La2CuS4 (lanthanum copper sulfide) in I4/mmm was studied in PBEsol, where its mean atomic volume equals 21 Å3/atom. When La2CuS4 (P21/c) is measured, the volume is 21.90 Å³/atom (diffraction).
TaWMoP3 (tantalum tungsten molybdenum phosphide) in P3m1 was studied in r2SCAN, where its DOS near EF (about ±0.2 eV) equals 0.427 states/eV per atom.
Within PBE+D3(BJ), Al2NP in R3m (under biaxial strain of +2% in the (0001) plane, other dimensions fixed) is found to have an E_strained − E_unstrained of 9.446 meV/atom and a half-trace of the in-plane stress tensor (compression negative) of 4.953 GPa.
MgCdNF in P3m1 (at 1.5 GPa) was studied in PBE+D3(BJ), where its mean atomic volume equals 15 Å3/atom.
Within HSE06@PBE, dolomite-type MgB2SnO6 is found to have a theoretical direct gap Eg,dir of 5.474 eV.
Within PBEsol, ordered Al0.5Ga0.5P in P-4m2 (under biaxial strain of -2% in the (001) plane) is found to have a lattice strain Δd/d0 of the (001) planes of 1.896 %.
YGa2Al3N6 in P3m1 was studied in WC, where its theoretical band gap equals 2.1 eV.
Within r2SCAN, PbCuPF in P4/mmm is found to have an elastic Debye temperature θD of 266.1 K.
Within PBE, Ni10Ga3Al3 in Pm is found to have a magnetic moment of 0.0 μB per atom.
Within PBEsol, LaPd2Al3 in P6/mmm (remark: without LO-TO splitting) is found to have a highest Γ-point phonon frequency of 406 cm⁻¹.
Within r2SCAN, ordered W0.375Mo0.625 in Cmm2 (ε_[100] = +1.2%, uniaxial) is found to have a maximum first-shell bond length around tungsten of 2.750 Å and a mean strain normal to the load axis of -0.332 %.
Within LDA, Cu5F3Cl2 in R-3m (external pressure of 3 GPa) is found to have a mean atomic volume of 12 Å3/atom.
Within PET-OMat-S (machine-learned potential), Cs2SnI6 double perovskite (ε_[111] = -1%, uniaxial) (remark: without LO-TO splitting) is found to have a highest Γ-point phonon frequency of 149 cm⁻¹.
Ti4Ta3VC8 (titanium tantalum vanadium carbide) in C2/m was studied in rVV10, where its theoretical band gap equals 0.0 eV.
W2GeSi3 in Amm2 was studied in PBEsol, where its maximum first-shell bond length around tungsten equals 2.696 Å.
InGaAlN3 (indium gallium aluminum nitride) in Cmc21 (under biaxial strain of +1% in the (010) plane) was studied in PBEsol, where its cell parameter a equals 3.290 Å, its b-axis lattice constant equals 16.95 Å, its cell length c equals 5.361 Å, its density ρ equals 5.635 g/cc, its average nearest-neighbor distance equals 1.943 Å and its shortest In nearest-neighbour distance equals 2.119 Å.
CdNiCl4 in C2/m (-2.4% uniaxial strain along [010]) was studied in rVV10, where its maximum first-shell bond length around chlorine equals 2.672 Å and its mean strain normal to the load axis equals 0.687 %.
Within PBE, alpha-quartz SiO2 is found to have a ΔE (vs. P41212 phase) of 7.68 meV/atom.
Within PET-MAD-S 1.6 (machine-learned potential), Sr2ZnMoO6 in Fm-3m (at 5 GPa) (remark: without LO-TO splitting) is found to have a highest Γ-point phonon frequency of 861 cm⁻¹.
greenockite (CdS) (ε_[0001] = -1.2%, uniaxial) was studied in PBE, where its theoretical direct gap Eg,dir equals 1.264 eV. Experimentally, unstrained CdS (wurtzite, P63mc) has a band gap of 2.42 eV (at Γ).
Within RPBE, Ta5VN3 (tantalum vanadium nitride) in Cm is found to have a theoretical band gap of 0.0 eV.
NbWMo2S8 (niobium tungsten molybdenum sulfide) in P3m1 (under biaxial strain of -1% in the (0001) plane) was studied in GFN1-xTB (tight binding), where its DOS near EF (about ±0.4 eV) equals 0.233 states/eV per atom, its E_strained − E_unstrained equals 1.940 meV/atom and its half-trace of the in-plane stress tensor (compression negative) equals -1.963 GPa.
Co2GeSi in Pmn21 was studied in PET-OMat-S (machine-learned potential), where its ΔEf equals -0.3 eV per atom.
In2SiGeO7 in Cm was studied in HSE06@PBE, where its theoretical direct gap Eg,dir equals 4.273 eV.